Calculated properties

At the PBEsol level, ZrSi6C5Ge2 (space group R3m) shows an electronic density of states near the Fermi level (within about 0.4 eV) of 0.227 states/eV per atom.

According to MACE-MPA-0 (machine-learned potential), cubic CoO (space group Fm-3m) (remark: not the ground state) has a cell volume per atom of 10.2 Å3/atom. Experiment gives it a volume of 9.68 Å³/atom (diffraction).

According to revTPSS, PdNi intermetallic (space group R-3m) (+1.5% (0001) biaxial strain) has an electronic density of states near the Fermi level (within about 0.2 eV) of 1.271 states/eV per atom, a mean Fermi speed of 3.157 10⁵ m/s, a spin polarization P close to the Fermi level of -73.85 % and a largest single-site spin moment (m_max) of 0.818 μB.

According to LDA, HgBrI (space group P-4m2) (lattice parameters set to HgClI values) (remark: doubtful: it relaxed to a cell whose proportions differ from the given one's by over 8%) has a calculated smallest direct gap of 0.753 eV. Experimentally, unstrained HgBrI (alloy, Cmc21) has a band gap of 2.7 eV (approximate absorption edge from UV-vis diffuse reflectance).

At the PBE level, Ca2AlNbO6 (calcium aluminum niobium oxide) (space group P4/mmm) shows a D_calc of 4.154 g cm⁻³, an average distance from each atom to its closest neighbor of 2.054 Å, a lattice parameter a of 3.904 Å, a c of 7.766 Å and an avg. NN distance at the Ca site (12 neighbors) of 2.769 Å.

At the PBE level, ordered TiW0.5Mo0.5Si2 (space group Pm) (+3% (001) biaxial strain) shows a cell volume per atom of 15.1 Å3/atom.

At the PBE level, Y3TaO7 (yttrium tantalum oxide) (space group Cmmm) shows a calculated band-gap energy of 3.37 eV.

At the RPBE level, Sr2HfSnO6 (space group P4/mmm) (started as P4mm) (remark: doubtful: it includes the strain energy of another functional's geometry) shows a formation enthalpy of -2.53 eV/atom.

At the TPSS level, wurtzite InSb shows a calculated band-gap energy of 0.00 eV. In experiments on InSb (ZnS type, F-43m), the band gap is 0.17 eV (298 K).

At the r²SCAN level, SnC3O8 (space group C2) (remark: doubtful) shows a hole effective mass mh* harmonically averaged over directions of 3.879 m_e.

According to LDA, FeCr2Se4 (space group C2/m) has a lattice parameter a of 12.11 Å, a lattice constant b of 3.242 Å, a c of 5.908 Å, a D_calc of 7.557 g cm⁻³, an average distance from each atom to its closest neighbor of 2.340 Å and a lattice parameter β (conventional cell) of 115.7 °. In the lab, FeCr2Se4 (monoclinic, NiAs-related, C2/m) shows a density of 5.71 g/cm³ (X-ray).

At the rev-vdW-DF2 level, HgSnSeTe (space group P-6m2) shows an electronic density of states near the Fermi level (within about 0.2 eV) of 0.353 states/eV per atom.